Ti$_7$GaN$_2$ (No. 225) / r2SCAN meta-GGA / volume 14.1 Å³ per atom
ScWN$_3$ (No. 26) / r2SCAN meta-GGA / volume 11.9 Å³ per atom
MgScAuCu (No. 216) / DFT-LDA / volume 16.2 Å³ per atom
NiGaO3 (P63/mmc), +1% biaxial strain in the (11-20) plane / HSEsol / volume 9.5 Å³ per atom
CaRuCu$_2$ (No. 160) / PET-OMat-S (machine-learned potential) / volume 18.9 Å³ per atom
Ta$_2$NiAl$_3$ (No. 194), at 5 GPa / DFT (PBEsol) / volume 14.1 Å³ per atom
Cu$_6$SnWSe$_7$S (No. 160) / DFT (PBEsol) / volume 21.4 Å³ per atom
NbRh$_2$Al$_3$ (No. 123), +2% biaxial strain in the (001) plane / HSE06 hybrid DFT / volume 14.5 Å³ per atom
Zr$_3$SnO$_8$ (No. 8) / r2SCAN meta-GGA / volume 14.7 Å³ per atom
GaPO$_4$ (gallium phosphate) (No. 82) / BLYP / volume 15.5 Å³ per atom; vs experimental value: GaPO4 (P3121): volume 12.60 Å³/atom (173 K, diffraction)
Si$_4$C$_3$Ge (No. 121), at 7.5 GPa / TM / volume 11.9 Å³ per atom
Ba$_2$Mg$_2$P$_2$O (No. 139) / vdW-DF2 / volume 24.2 Å³ per atom